First-principles data

| Crystal | Space group | Case | Theory | Volume [Å^3/atom] | experiment |
|---|---|---|---|---|---|
| HIK2S | P2_1/m | - | GGA-PBEsol | 30 | - |
| HfMoS3Te | P3m1 | at 4 GPa | r²SCAN+rVV10 | 20 | - |
| AlCuRu | I4mm | - | GGA-PBEsol | 13 | - |
| HgNi | Pm-3m | -0.75% biaxial strain in the (001) plane | vdW-DF2 | 18 | unstrained HgNi (P4/mmm): volume = 13.99 Å³/atom (diffraction) |
| NiSiTa | F-43m | at 15 GPa | r²SCAN | 14 | - |
| Au3PS4 | I-42m | - | PET-OMAD-S (machine-learned potential) | 20 | - |
| HSY | P6_3/mmc | +2% biaxial strain in the (11-20) plane | vdW-DF-cx | 15 | - |
| CuSn2 | Fm-3m | - | r²SCAN | 22 | - |
| Ag3FO4S | P-43m | -1% uniaxial strain along [110] | r²SCAN+D4 | 14 | - |
| RhZn2In | I-4m2 | - | HISS | 15 | - |
| As3In4N | Amm2 | - | HSE | 25 | - |
| As2Ge2TiZr | P4mm | - | GGA-PBEsol | 17 | - |
| D019 GeMn3 | - | -0.75% uniaxial strain along [0001] | GGA-PBEsol | 11 | - |
| AuCu4Sn | F-43m | - | vdW-DF-cx | 14 | - |
| O6Si2Ti | P-31m | - | r²SCAN | 9 | - |
| CdS4Zn3 | P-4m2 | - | HSE | 21 | - |
| cubic BaO3Pb | Pm-3m | - | rev-vdW-DF2 | 16 | BaO3Pb (C2/m): volume = 15.47 Å³/atom (diffraction) |
| CuAu-ordered CuInS2 | - | -0.5% biaxial strain in the (001) plane | BEEF-vdW | 22 | unstrained CuInS2 (I-42d): volume = 21.20 Å³/atom (diffraction) |
| AlCu2InSe4 | I-4 | - | SevenNet-l3i5+D3(BJ) (machine-learned potential) | 23 | - |
| CdCu2SSnTe3 | Cm | - | r²SCAN | 28 | - |
| YCuP2 | I-4m2 | - | optB88-vdW | 18 | YCuP2 (Cmme): volume = 17.13 Å³/atom (diffraction) |
| Al2N5PSi2Sr2 | P1 | - | r²SCAN | 14 | - |
| Al2AsO8V | F-43m | - | GGA-PBEsol | 11 | - |
| GaLiS2 | I-42d | - | r²SCAN | 20 | GaLiS2 (Pna21): volume = 19.90 Å³/atom (diffraction) |
| B4Co2W | Immm | - | HSE | 8 | - |
| CuMoTi | P4/nmm | -1.5% biaxial strain in the (100) plane | GGA-PBEsol | 14 | - |
| Ga2MgZr | P4/mmm | - | vdW-DF-C09 | 18 | - |
| ZnP2 | Pna21 | - | PET-MAD-S 1.6 (machine-learned potential) | 20 | ZnP2 (P41212): volume = 19.99 Å³/atom (diffraction) |
| C3TiVW | P3m1 | - | optB88-vdW | 10 | - |
| AsBe2Na2P | Imma | - | r²SCAN | 16 | - |
| BiNaO6Zr2 | R3 | - | LDA | 13 | - |
| B2F10Li3Na | C2/m | - | HISS | 11 | - |